Calculated properties

rhombohedral Al₇Pt₂Rh₄ (No. 166) by DFT-PBE → average volume per atom 14.6 Å³/atom
CsRbO (F-43m) by hybrid DFT (HSE06) → calculated bandgap 2.85 eV
cubic antifluorite IrK₂Cl₆ by r2SCAN+rVV10 → maximum local moment m_max 0.52 Bohr magnetons, saturation magnetization 0.05 T, ferromagnetic stabilization energy relative to the lowest competing magnetic order 23 meV per magnetic atom [experimental value: ordered moment 0.8 μB (for Ir)]
O3-type CrKO₂ by DFT (r2SCAN) → average volume per atom 11.9 Å³/atom [experimental value: volume 11.97 Å³/atom (diffraction)]
rhombohedral CuS (No. 166) by DFT (r2SCAN) → calculated density 4.59 g cm⁻³, energy relative to competing phases 48 meV/atom, energy of cohesion 3.67 eV per atom, density of states at the Fermi energy 0.65 per eV per atom [experimental value: CuS (P63/mmc): cohesive energy 670.2 kJ/mol, or 3.473 eV per atom (298 K); CuS (covellite, P63/mmc): density 4.7 g/cm³ (specific gravity of mineral)]
LiCaN (Pnma) by r2SCAN+rVV10 → ΔHf -0.81 eV per atom [experimental value: formation enthalpy -217 kJ/mol (powder, high-temperature oxide melt drop solution calorimetry)]
hexagonal Os₃WZr₃Si₂ (No. 189) by DFT (r2SCAN) → calculated density 11.97 g cm⁻³, energy of cohesion 7.17 eV per atom, density of states at the Fermi energy 0.45 per eV per atom
Cs3Na2In3Br12 (P-4m2) by DFT (r2SCAN) → calculated direct band gap 2.47 eV
MnZnP (P4/nmm) by DFT (r2SCAN) → maximum local moment m_max 3.09 Bohr magnetons, saturation magnetization 0.00 T, spin polarization ratio at the Fermi energy (absolute value) 0.0 %, ferromagnetic stabilization energy relative to the lowest competing magnetic order -56 meV per magnetic atom
triclinic V₂CrO₇ (No. 2) by DFT (r2SCAN) → calculated density 2.77 g cm⁻³, energy relative to competing phases 41 meV/atom, energy of cohesion 5.62 eV per atom
orthorhombic MnYAsN (No. 59) by DFT (r2SCAN) → calculated density 4.74 g cm⁻³, energy relative to competing phases 325 meV/atom, energy of cohesion 4.63 eV per atom, density of states at the Fermi energy 0.73 per eV per atom
Na2BeO2 (Ibam) by hybrid DFT (HSE06) → calculated bandgap 5.43 eV